Calculated properties

tetragonal SrPdCdGa2 (P4/nmm, tetragonal) by rSCAN (remark: doubtful: the k-mesh, or the interpolation on it, may be too coarse) => DOS near E_F (about ±0.2 eV) 0.467 states/eV per atom
monoclinic InSc3O6 (Pm, monoclinic), at 4 gigapascals by GLLB-SC => electron effective mass 0.58 m0
GaVC2 (P63mc) by DFT (PBE) (remark: without LO-TO splitting) => highest phonon wavenumber at q = 0 (without LO–TO splitting) 856 1/cm
tetragonal SbSe3 (P4/mmm, tetragonal) by PBEsol+D3+SOC (remark: doubtful) => ⟨v_F⟩ 10.35 10⁵ m/s
trigonal LaIn2N3 (P-3m1, trigonal), at the lattice parameters of LaSc2N3 by HSE06 hybrid DFT => calculated band gap 1.45 eV
trigonal Ti3V3C4Si2 (P3m1, trigonal) by DFT-LDA => DOS near E_F (about ±0.4 eV) 0.461 states/eV per atom
trigonal PbHgS2 (P3m1, trigonal) by HSE06@PBE => calculated smallest valence-to-conduction band gap at the same k-point 1.738 eV
orthorhombic Zr2SiGeO8 (Pmmm, orthorhombic), -1.5% isotropic strain within the (010) plane by DFT (PBEsol) => a-axis length 2.977 Å, b-axis length 6.544 Å, unit-cell parameter c 6.539 Å, ρ_calc 5.360 g/cc, average nearest-neighbour interatomic distance 1.906 Å, shortest Zr–neighbor distance in the first coordination shell 1.972 Å
low cristobalite (silicon(IV) oxide) by DFT-LDA (remark: without LO-TO splitting) => highest phonon wavenumber at q = 0 (without LO–TO splitting) 1147 1/cm [lab value: highest zone-centre phonon = 1196 cm⁻¹ (powder, infrared spectroscopy)]
monoclinic HfTiV2Si4 (Pm, monoclinic), +1.5% [100]/[010] shear strain by DFT (PBE) => calculated band gap 0.00 eV
orthorhombic ordered Cd0.5Zn0.5S (Ima2, orthorhombic), (100) in-plane biaxial strain of -4.5%, no out-of-plane cell relaxation by r2SCAN meta-GGA => electron effective mass 0.19 m0
tetragonal ordered Sn0.5Ge0.5C7 (P-4m2, tetragonal), -1% isotropic strain within the (001) plane by RPBE+D3 => mean atomic volume 7.6 A^3/atom